{"compound": "Ta2Ag", "space_group": "#164", "method": "DFT (PBE)", "cell volume per atom [Å³/atom]": 18.3}
{"compound": "Mo3Fe3N", "space_group": "#227", "method": "DFT (PBE)", "remark": "not the ground state", "cell volume per atom [Å³/atom]": 11.9}
{"compound": "MoC2", "space_group": "#180", "method": "PET-OMat-S (machine-learned potential)", "cell volume per atom [Å³/atom]": 8.8}
{"compound": "AuIn4", "space_group": "#68", "method": "DFT-LDA", "cell volume per atom [Å³/atom]": 23.6}
{"compound": "ordered PbSe0.5Te0.5", "space_group": "#12", "system": "P2/m order with 50% unlike pairs", "method": "GFN1-xTB (tight binding)", "cell volume per atom [Å³/atom]": 28.0}
{"compound": "Li3Sb (lithium antimonide)", "space_group": "#225", "system": "-1.2% biaxial strain in the (111) plane", "experiment": "unstrained Li3Sb (Fm-3m): volume = 17.75 Å³/atom (diffraction)", "method": "MACE-MPA-0 (machine-learned potential)", "cell volume per atom [Å³/atom]": 17.2}
{"compound": "BaSrTi2O6 (BST50)", "space_group": "#6", "system": "+2.4% biaxial strain in the (001) plane", "method": "DFT (PBE)", "cell volume per atom [Å³/atom]": 13.2}
{"compound": "Ca2AsVO6", "space_group": "I4/m", "method": "DFT (PBE)", "remark": "doubtful: the run may have ended in a false, metastable or unconverged electronic or spin state", "cell volume per atom [Å³/atom]": 11.1}
{"compound": "Cd3HgS4", "space_group": "P3m1", "method": "PET-OMAD-S (machine-learned potential)", "cell volume per atom [Å³/atom]": 24.9}
{"compound": "Cd3ZnSe2Te2", "space_group": "#156", "method": "DFT (PBE)", "cell volume per atom [Å³/atom]": 31.3}
{"compound": "ordered Si0.5Ge0.5", "space_group": "#44", "system": "-1.5% biaxial strain in the (001) plane", "method": "PET-OMat-S (machine-learned potential)", "cell volume per atom [Å³/atom]": 22.7}
{"compound": "CoPtPdNi", "space_group": "#6", "system": "-1% biaxial strain in the (001) plane", "method": "EAM (force field)", "cell volume per atom [Å³/atom]": 12.8}
{"compound": "layered hexagonal aluminum nitride", "system": "+0.75% biaxial strain in the (10-10) plane", "experiment": "unstrained AlN (P63mc): volume = 10.43 Å³/atom (diffraction)", "method": "DFT (PBE)", "cell volume per atom [Å³/atom]": 10.0}
{"compound": "MgLu2TiO6", "space_group": "#123", "method": "SevenNet-l3i5 (machine-learned potential)", "cell volume per atom [Å³/atom]": 11.3}
{"compound": "ScNbO4", "space_group": "P-4m2", "method": "MACE-MPA-0 (machine-learned potential)", "cell volume per atom [Å³/atom]": 10.9}
{"compound": "ordered Hf0.125Ti0.875Si", "space_group": "#6", "system": "-0.5% uniaxial strain along [010]", "method": "MACE-MPA-0 (machine-learned potential)", "cell volume per atom [Å³/atom]": 15.0}
{"compound": "Au4In7Sb", "space_group": "#38", "system": "at 2 GPa", "method": "LAK", "cell volume per atom [Å³/atom]": 25.1}
{"compound": "ordered AlP0.8As0.2", "space_group": "#8", "method": "DFT (PBEsol)", "cell volume per atom [Å³/atom]": 20.9}
{"compound": "CuBr2", "space_group": "C2/m", "system": "+1.6% biaxial strain in the (001) plane", "experiment": "unstrained CuBr2 (C2/m): volume = 25.58 Å³/atom (293 K, diffraction)", "method": "PBE+D3(BJ)", "cell volume per atom [Å³/atom]": 24.9}
{"compound": "InGaSeTe", "space_group": "P-6m2", "method": "PBE+D3(BJ)", "cell volume per atom [Å³/atom]": 29.6}
{"compound": "Ca3NbCAs2", "space_group": "P-6m2", "method": "MACE-MPA-0 (machine-learned potential)", "cell volume per atom [Å³/atom]": 22.7}
{"compound": "GeSiO4", "space_group": "P21/c", "system": "+1.5% uniaxial strain along [001]", "method": "rigid-ion Morse (force field)", "cell volume per atom [Å³/atom]": 8.9}
{"compound": "Hg2Mg3S4Se", "space_group": "#160", "method": "PW91", "cell volume per atom [Å³/atom]": 25.4}
{"compound": "InAlO3", "space_group": "#194", "system": "at 4.5 GPa", "method": "DFT (r2SCAN)", "cell volume per atom [Å³/atom]": 10.7}